First-principles data

Calculations on Ba5P4 (space group No. 62) (ε_[001] = +0.8%, uniaxial) with DFT-PBEsol yield a directional harmonic mean hole mass ⟨1/mh*⟩⁻¹ of 0.665 m₀, a strain-induced change in total energy of 0.374 meV atom⁻¹ and a uniaxial normal stress (compression negative) of 0.474 GPa.

Calculations on dyscrasite (Ag3Sb) (space group No. 25) (ε_[001] = -2%, uniaxial) with DFT (LDA) yield a density of electronic states g(E) within roughly 0.2 eV on either side of the Fermi level of 0.297 states/eV per atom and a mean Fermi velocity ⟨vF⟩ of 9.186 10⁵ m/s.

With DFT (r2SCAN), we obtain for MnCrPSb (space group No. 156) (constrained to the CrMnPAs lattice) a density of electronic states g(E) within roughly 0.2 eV on either side of the Fermi level of 0.480 states/eV per atom, a mean Fermi velocity ⟨vF⟩ of 3.903 10⁵ m/s, a spin polarization near EF of 16.37 % and a maximum spin magnetic moment on a single atom of 2.458 μ_B.

With revPBE, we obtain for PbSnZr2Ba4O12 (space group No. 139) (sheared by +3.38% between the [110] and [001] axes) a calculated Eg of 1.41 eV.

Calculations on In2Na4SbAs (space group No. 123) with LAK (remark: doubtful) yield a density of electronic states g(E) within roughly 0.2 eV on either side of the Fermi level of 0.427 states/eV per atom.

Calculations on HfN (space group No. 194) (ε_[0001] = +0.8%, uniaxial) with DFT (r2SCAN) (remark: without LO-TO splitting) yield a maximum zone-center phonon frequency (no LO-TO splitting) of 641 cm⁻¹.

With HSE06@PBE, we obtain for α-Ga2O3 (space group No. 167) (ε_[0001] = +2.4%, uniaxial) a calculated min. direct gap of 3.940 eV. When unstrained Ga2O3 (α (corundum), R-3c) is measured, the smallest direct gap is 5.3 eV.

With PET-OMAD-S+D3(BJ) (machine-learned potential), we obtain for Al3In4ScN8 (space group No. 6) an arithmetic mean of the Voigt and Reuss shear moduli of 60.19 GPa, an E_VRH of 160.5 GPa, a Voigt-Reuss-Hill Poisson ratio ν_VRH of 0.333, a longitudinal sound velocity vl (polycrystalline) of 6.603 km/s, a vt (polycrystal) of 3.302 km/s and a ΘD (elastic) of 467.7 K.

Calculations on alpha-quartz SiO2 (under an applied pressure of 1.5 GPa) with PET-OMat-S (machine-learned potential) yield an atomic volume of 12.8 A^3/atom. When SiO2 (P3121) at ambient pressure is measured, the volume is 12.58 Å³/atom (diffraction).

With DFT-PBEsol, we obtain for W4VGe3Si7 (space group No. 8) (-3.6% biaxial strain parallel to (100), zero out-of-plane strain) a mean nearest-neighbour distance of 2.521 angstrom, a shortest W nearest-neighbour distance of 2.530 angstrom and a longest W–X distance (X = first-shell neighbor) of 2.773 angstrom.

With DFT-PBE, we obtain for rocksalt PbTe (space group No. 225) (ε_[111] = -1.5%, uniaxial) an atomic volume of 35.3 A^3/atom. When unstrained PbTe (Fm-3m) is measured, the volume is 33.73 Å³/atom (diffraction).

Calculations on PbCa3F8 (space group No. 65) (+3% biaxial strain parallel to (001), zero out-of-plane strain) with DFT-PBEsol yield a strain-induced change in total energy of 14.61 meV atom⁻¹ and a mean biaxial stress (tension positive) of 5.040 GPa.

Calculations on Pt3Co5SiGe3 (space group No. 156) with DFT (LDA) (remark: doubtful: it includes the strain energy of another functional's geometry) yield a formation energy per atom of -0.29 eV atom⁻¹.

With RPBE, we obtain for MgCuZn2O4 (space group Pm) a net magnetic moment μ of 0.12 μB/atom.

With LDA (VWN), we obtain for ZrSiC2 (space group No. 160) a calculated Eg of 0.92 eV.

With rev-vdW-DF2, we obtain for HI (space group Cmc21) (remark: doubtful) an atomic volume of 28.4 A^3/atom. Experiment gives HI (C2/c) a volume of 28.91 Å³/atom (diffraction).

With DFT-PBE, we obtain for AlGa2ScO6 (space group No. 146) an electron effective mass of 0.34 m₀.

Calculations on SiSBr2 (space group No. 12) with rVV10 yield an atomic volume of 26.6 A^3/atom.

With PET-MAD-S 1.6+D3(BJ) (machine-learned potential), we obtain for PbSiAs2 (space group No. 160) (remark: doubtful: the cell is unstable against strain in DFT) an elastic stiffness coefficient c11 of 79.37 GPa, an elastic stiffness coefficient c12 of 21.32 GPa, an elastic stiffness coefficient c13 of 4.45 GPa, an elastic stiffness coefficient c33 of 30.40 GPa and an elastic stiffness coefficient c44 of -1.14 GPa.

Calculations on Pd4SrBaSb4 (space group No. 12) with DFT-PBE yield an atomic volume of 24.9 A^3/atom.

With PBE+D3(BJ), we obtain for ordered Mg0.75Hg0.25O (space group No. 65) an arithmetic mean of the Voigt and Reuss shear moduli of 75.46 GPa and an E_VRH of 193.0 GPa.

Calculations on Sn (space group No. 139) with DFT-PBEsol (remark: doubtful) yield an arithmetic mean of the Voigt and Reuss shear moduli of 17.59 GPa, an E_VRH of 45.75 GPa, an elastic stiffness coefficient c11 of 56.66 GPa, an elastic stiffness coefficient c12 of 28.28 GPa, an elastic stiffness coefficient c13 of 25.76 GPa and an elastic stiffness coefficient c33 of 72.87 GPa. Measurements on Sn (I41/amd) find a shear modulus of 20 GPa. Measurements on Sn (β, I41/amd) find a Young's modulus of 50 GPa.

With GFN1-xTB (tight binding), we obtain for zincblende InN an arithmetic mean of the Voigt and Reuss shear moduli of 30.68 GPa, an E_VRH of 81.32 GPa, an energy relative to wurtzite of -9.45 meV atom⁻¹, a Voigt-Reuss-Hill Poisson ratio ν_VRH of 0.325, an empirically estimated Vickers hardness of 4.633 GPa and a longitudinal sound velocity vl (polycrystalline) of 4.392 km/s. Measurements on InN (P63mc) find a Vickers hardness of 11.2 GPa.

Calculations on HfTi2VO8 (space group Cmmm) with DFT-PBEsol yield a lattice constant a of 6.537 angstrom, a b lattice parameter of 6.558 angstrom, a unit-cell parameter c of 5.973 angstrom, a density ρ of 5.877 g cm⁻³ and a mean nearest-neighbour distance of 1.942 angstrom.

Calculations on CoI2 (space group No. 12) with vdW-DF-C09 (remark: doubtful) yield an atomic volume of 26.4 A^3/atom.

Calculations on CuY2S4 (space group No. 139) (constrained to the Ce2CuS4 lattice) with DFT-PBEsol yield a mean nearest-neighbour distance of 2.466 angstrom and an avg. NN distance at the Y site (9 neighbors) of 3.018 angstrom.

Calculations on SnCs2BrClI4 (space group No. 107) with DFT-PBEsol yield a calculated min. direct gap of 0.230 eV.

With r2SCAN+rVV10, we obtain for CdCl2 (space group No. 72) a calculated min. direct gap of 3.588 eV. Experimentally, CdCl2 (R-3m) has a band gap of 6.4 eV (single crystal, near-normal-incidence reflectance).

With DFT-PBE, we obtain for an atomically thin sheet of WTaSe4 a work function Φ of 5.29 eV.

With DFT (r2SCAN), we obtain for ErNbO4 (space group I-4m2) (remark: doubtful: it includes the strain energy of another functional's geometry) a formation energy per atom of -3.18 eV atom⁻¹.

Calculations on an atomically thin sheet of SnGeSeTe (+1.6% in-plane uniaxial strain perpendicular to the shortest lattice vector, other dimensions fixed) with DFT-PBE (remark: doubtful) yield an electron affinity of 3.25 eV.

Calculations on ordered GaAs0.8Sb0.2 (space group No. 160) (ε_[0001] = +1.2%, uniaxial) with DFT (LDA) yield a calculated Eg of 0.00 eV.